r²SCAN predicts that a (10-10) film of SrMgGa4 (about 12 Å thick (on the ordered crystal's own axes), with Pb for the outermost Ga) has a work function Φ of 4.01 eV.

r2SCAN+D3(BJ) predicts that the (10-10) facet of rhombohedral CaC6 in R-3m (6.2-Å-thick slab) has a surface energy σ of 2.72 J/m².

PBEsol predicts that tetragonal Pt2CuAl in I4/mmm has a density of states N(E) averaged over approximately EF ± 0.2 eV of 0.246 states/eV per atom, an avg. Fermi velocity vF of 9.449 10⁵ m/s, a modulus of rigidity (Hill average) of 81.90 GPa, a Hill Young's modulus EH of 218.7 GPa, a C11 of 310.7 GPa and a C12 of 170.9 GPa.

r2SCAN+D3(BJ)-ATM predicts that a sheet of Bi2Sb4Se3Te6 in Cm (1 layer) (remark: doubtful: it includes the strain energy of another functional's geometry) has a formation energy per atom of -0.19 eV per atom.

r2SCAN+SOC predicts that the (1 1 0) facet of cubic TiTaNbIr in F-43m (11.2-Å-thick slab) has a density of states N(E) averaged over approximately EF ± 0.2 eV of 0.853 states/eV per atom.

HSE06 gives neutral H at an interstitial site (H(i)) in monoclinic Sc5In2AlN8 in P2/m (32 atoms/cell) a computed largest energy gap near the Fermi level of 2.210 eV and a computed highest occupied to lowest unoccupied eigenvalue gap of 0.000 eV.

MACE-MPA-0 (machine-learned potential) predicts that the (100) surface of WMo2Ge6 in Fmmm (9.3 Å film) has a surface energy σ of 1.27 J/m².

r²SCAN predicts that a neutral Fe vacancy defect (Vac(Fe)) (site 2 of 2) in orthorhombic Fe2Pt in Pnma (24-atom supercell, Pt-rich conditions) (remark: doubtful: the cells may differ in a second way, such as a distortion that only some of them made, so their differences needn't come from the stated change) has an E_f of 1.21 eV.

r²SCAN gives Ir substituting for Hf (Ir(Hf)) in AlB2-type HfB2 (1 out of 8) an a-axis length of 3.129 angstrom, a c-axis length of 3.463 angstrom, an average distance from the impurity site to the 12 nearest atoms of 2.538 angstrom and a relative change in volume per atom of -0.580 %.

HSE06 gives the (1 0 0) facet of orthorhombic CdHg2Se2Te in Cmc21 (19.8-Å-thick slab) an ionisation energy of 5.70 eV.

r²SCAN predicts that the (0001) facet of rhombohedral MgMn2F6 in R-3 (20.3-Å-thick slab) (remark: doubtful: the cell's symmetry or starting geometry may have kept it from a lower structure) has a CBM depth below vacuum of 4.16 eV.

vdW-DF-cx gives Se substituting for Bi (Se(Bi)) in tetragonal SrZnBiF in P4/nmm (1 out of 8) (remark: doubtful) a substitutional energy of -1.10 eV.

HISS predicts that C substituting for B (5-fold site) in Sr3Rh8B6 in Fmmm (1 in 12) has a density of states N(E) averaged over approximately EF ± 0.4 eV of 0.163 states/eV per atom.

r2SCAN+rVV10 gives the (110) surface of TiTaNiAu in P4mm (4.5 Å film) a surface energy σ of 2.31 J/m².

r2SCAN+SOC gives orthorhombic Ti4Pd2Si3Ge in Amm2 a density of states N(E) averaged over approximately EF ± 0.4 eV of 0.553 states/eV per atom and an energy of mixing ΔE_mix (reference states: Ti2PdSi2 and Ti2PdGe2, both in space group P4/mbm) of 2.093 meV/atom.

r²SCAN gives LaCo in P21/m an a-axis length of 3.954 angstrom, a unit-cell edge length b of 3.860 angstrom, a c-axis length of 6.352 angstrom, a D_calc of 7.132 g/cm³, a mean nearest-neighbour (NN) spacing of 2.612 angstrom and an avg. distance from Co to its 2 NNs of 2.281 angstrom.

PBEsol gives a neutral La vacancy defect (Vac(La)) (14-fold site) in orthorhombic La3AgN in Cmcm (30 atoms/cell) a maximum atomic displacement in the host lattice of 0.406 angstrom.

r²SCAN gives a neutral P vacancy defect (Vac(P)) (site 1 of 2) in orthorhombic Rb2P3 in Fmmm (30 atoms/cell) a total spin magnetic moment of the cell of 1 Bohr magnetons and a largest single-site spin moment (m_max) of 0.146 Bohr magnetons.

N12 gives the (100) surface of ScZrTi2P2 in I4mm (3.7 Å film) (remark: doubtful: it includes the strain energy of another functional's geometry) a surface energy σ of 2.12 J/m².

Measurements on MgZn3O4 (alloy, P63mc) find a band gap of 3.83 eV (film, optical absorption). r²SCAN gives Cu substituting for Zn (Cu(Zn)) (site 3 of 3) in monoclinic MgZn3O4 in Cc (1 out of 12) a computed largest energy gap near the Fermi level of 0.667 eV and a computed highest occupied to lowest unoccupied eigenvalue gap of 0.560 eV.

r²SCAN gives the (0 0 1) facet of monoclinic TiTaO4 in P2/c (5.0-Å-thick slab) a net magnetization of 0.17 μ_B/atom.

r2SCAN+D4 predicts that the (1 1 0) facet of monoclinic Ga2Si2O7 in C2/m (14.5-Å-thick slab) has a CBM depth below vacuum of 4.36 eV.

PBEsol+DMFT gives tetragonal TaNi6In in P4/mmm a largest lasting magnetic moment of any d shell in the paramagnetic regime of 0.051 Bohr magnetons and a max. instantaneous d moment of 1.030 Bohr magnetons.

HSE06 predicts that the (11-20) facet of rhombohedral MgCd2Hg2Te5 in R3m (9.2-Å-thick slab) has a computed minimum direct band gap of 1.860 eV.